Q: What does GGA-PBE give for Sc2AlC2 [I4/mmm]?
A: The formation energy from the elements is -0.49 eV/atom.

Task: estimate the LDA result for Cs₃NaCl₄ [Pm3̄m].
Answer: relative permittivity ε_r (electronic contribution, averaged over directions) 2.626, orientationally averaged refractive index in the long-wavelength limit 1.620 and birefringence (n_e − n_o) 0.000

Q: What does WC give for Li [Im-3m] (+1.6% biaxial strain in the (001) plane, other dimensions held)?
A: The basal-plane resistivity scaling figure of merit (ρ_0λ) is 9.617 10⁻¹⁶ Ω m² and the (ρλ)_c is 9.624 10⁻¹⁶ Ω m².

Measurements on unstrained CdTe (F-43m) find an electron mass of 0.1 m_e (298 K).
Q: What does PBE+SOC give for cubic cadmium telluride (+0.5% (001) biaxial strain)?
A: The electron effective mass is 0.05 m_e.

Task: estimate the revTPSS result for rhombohedral nickel subsulfide.
Answer: density of states N(E) averaged over approximately E_F ± 0.2 eV 0.386 states/eV per atom

Q: What does PBE+D3 give for B3 zinc oxide (+2.4% (001) biaxial strain)?
A: The lowest zone-center optical phonon frequency (negative if imaginary) is 366.4 cm-1.

Task: estimate the GGA-PBE result for ScGaN2 [R-3m] (-0.5% biaxial strain in the (0001) plane).
Answer: strain energy 0.823 meV/atom and average in-plane stress (tensile positive) -2.482 GPa

Task: estimate the GGA-PBEsol result for AlB2N2P [P3m1] (-1% biaxial strain in the (0001) plane).
Answer: Debye temperature (elastic) 909.9 K

Experiment gives NaNCO (R3m) a volume of 13.93 Å³/atom (diffraction).
Q: What does r2SCAN+SOC give for NaNCO [R3m]?
A: The volume is 13.8 Å³ per atom.

As measured, KTaO3 (Pm-3m) has a band gap of 3.5 eV (n-type).
Task: estimate the HSE06@PBE result for cubic potassium tantalate (-1.2% (001) biaxial strain).
Answer: computed energy gap 3.96 eV

Task: estimate the GGA-PBE result for ScInN2 [P-4m2] (-1% biaxial strain in the (001) plane).
Answer: volume 15.2 Å³ per atom

Task: estimate the GGA-PBEsol result for Pd2CuSb [P3m1].
Answer: volume 16.4 Å³ per atom